According to r2SCAN, Sc3SiTe2 (space group P-3m1) has a volume of 24.0 Å³/atom.
At the r2SCAN level, VSn5O3 (space group P21) shows a volume of 23.9 Å³/atom.
At the r2SCAN level, CuW3Ti (space group P4/nmm) shows a volume of 15.1 Å³/atom.
According to PBEsol, W3Nb12La2O37 (space group C2/m) has a volume of 13.5 Å³/atom.
At the r2SCAN level, CaLiN (space group Pnma) shows a volume of 14.1 Å³/atom.
At the r2SCAN level, BeTaBO5 (space group P21/c) shows a volume of 8.6 Å³/atom.
According to r2SCAN+rVV10, HgGeS (space group Cmc21) has a volume of 24.9 Å³/atom.
At the r2SCAN+rVV10 level, ZnBe5As2Se3 (space group Imm2) shows a volume of 16.9 Å³/atom.
Experimentally, Sc2O3 (Ia-3) has a volume of 11.80 Å³/atom (diffraction). At the r2SCANh level, cubic Sc2O3 (space group Ia-3) shows a volume of 11.8 Å³/atom.
At the r2SCAN+rVV10 level, Au6Sc5LuSb8 (space group R3m) shows a volume of 24.1 Å³/atom.
At the r2SCAN level, Be2Hf (space group P6/mmm) shows a volume of 13.1 Å³/atom.
According to HSEsol, KN3H (space group P1) has a volume of 17.3 Å³/atom.
At the r2SCAN level, Bi2MgCs4 (space group R-3m) shows a volume of 59.6 Å³/atom.
According to r2SCAN+rVV10, Bi3SrBa6F8 (space group P4/mmm) has a volume of 25.6 Å³/atom.
When MnO (Fm-3m) is measured, the volume is 10.99 Å³/atom (diffraction). According to r2SCAN+U, MnO (space group I-4m2) has a volume of 13.2 Å³/atom.
Measurements on SF6 (C2/m) find a volume of 12.64 Å³/atom (diffraction). According to rev-vdW-DF2, bcc SF6 has a volume of 14.4 Å³/atom.
According to r2SCAN, Mo2TaSi6 (space group C222) has a volume of 13.7 Å³/atom.
At the r2SCAN level, AlRh3Fe2 (space group P-3m1) shows a volume of 13.3 Å³/atom.
At the r2SCAN level, MoBO3 (space group R-3c) shows a volume of 10.0 Å³/atom.
According to r2SCAN, AuCl (space group I41/amd) has a volume of 25.9 Å³/atom.
At the r2SCAN level, RbTeO3 (space group I4mm) shows a volume of 17.0 Å³/atom.
According to r2SCAN+rVV10, SnCuRhZr (space group F-43m) has a volume of 16.6 Å³/atom.
According to r2SCAN+rVV10, BiAsSe3 (space group Pnma) has a volume of 26.8 Å³/atom.
At the r2SCAN level, In4AgRh3 (space group P4/mmm) shows a volume of 17.3 Å³/atom.
At the r2SCAN+rVV10 level, Ca4LiNaSb2O2 (space group P4/mmm) shows a volume of 20.2 Å³/atom.
Experiment gives Mg0.5Cd0.5 (Pmma) a volume of 21.31 Å³/atom (diffraction). According to PBEsol, ordered Mg0.5Cd0.5 (space group P4/mmm) has a volume of 20.7 Å³/atom.
According to r2SCAN, SnZn3 (space group Fm-3m) has a volume of 18.3 Å³/atom.
At the r2SCAN level, WBi2Ba2K2TeO12 (space group P2/m) shows a volume of 15.2 Å³/atom.
At the rev-vdW-DF2 level, SrCaSbBr (space group R3m) shows a volume of 33.6 Å³/atom.
At the r2SCANh level, La3N2F3 (space group C2/m) shows a volume of 18.8 Å³/atom.
At the r2SCAN level, FeMn10Ge9N20 (space group I-4) shows a volume of 11.7 Å³/atom.
According to r2SCAN+rVV10, SiTe4 (space group P-4) has a volume of 34.0 Å³/atom.